Calculated properties

wurtzite GaP (P63mc), +1.8% shear strain between [0001] and [11-20]; GW (G0W0 from PBEsol); theoretical band-gap energy 2.07 eV [experiment: GaP (P63mc): band gap 2.19 eV (nanostructure, film, 10 K, photoluminescence excitation)]
Ba2ZrTiO6 (Fm-3m); DFT (PBE); theoretical band-gap energy 2.33 eV [experiment: Ba2ZrTiO6 (alloy, Pm-3m): band gap 3.3 eV (diffuse reflectance)]
ordered Ga₀.₅Al₀.₅N (Pmn2₁); hybrid DFT (HSE06); theoretical band-gap energy 4.21 eV
ScGaAl2N4 (P-42m), -1.6% biaxial strain in the (001) plane; DFT (PBEsol); theoretical band-gap energy 3.02 eV
lead titanium tin oxide (PbTi₂SnO₆) (P4/mmm), under 4.5 GPa; DFT (PBE); theoretical band-gap energy 1.24 eV
InGaAlP3 (P3m1), started as P3m1 (form 2); HSE06@PBE; theoretical band-gap energy 1.69 eV
magnesium yttrium vanadium oxide (Mg₂YVO₆) (Cc), in the unit cell of Mg₂InVO₆; r²SCAN+rVV10; theoretical band-gap energy 2.49 eV [experiment: unstrained Mg2YVO6 (double perovskite): optical gap 2.9 eV]
cubic Sr2Si (Fm-3m); PBEsol+SOC; theoretical band-gap energy 0.27 eV
BiSbS₃ (C2/m), in the unit cell of BiSbSe₃; hybrid DFT (HSE06); theoretical band-gap energy 1.55 eV
ilmenite LiNbO₃; DFT (PBE); theoretical band-gap energy 3.98 eV [experiment: LiNbO3 (trigonal, R3c): band gap 4.0 eV]
Ti3VSi8 (C222), +2% biaxial strain in the (001) plane; DFT (PBE); theoretical band-gap energy 0.00 eV
chromium iron arsenide (CrFeAs₂) (P-3m1), (0001) in-plane biaxial strain of +1.5%, no out-of-plane cell relaxation; DFT (PBE); theoretical band-gap energy 0.00 eV
In2TeSe, sheet; GLLB-SC; theoretical band-gap energy 2.08 eV
cubic CaZrO3 (Pm-3m); RPBE; theoretical band-gap energy 3.22 eV
intermetallic HfAl (P-6m2); DFT (PBEsol); theoretical band-gap energy 0.00 eV
Janus SnSSe; PBE0@PBE; theoretical band-gap energy 2.09 eV [experiment: SnSSe (alloy, P-3m1): band gap 1.59 eV (nanostructure, diffuse reflectance)]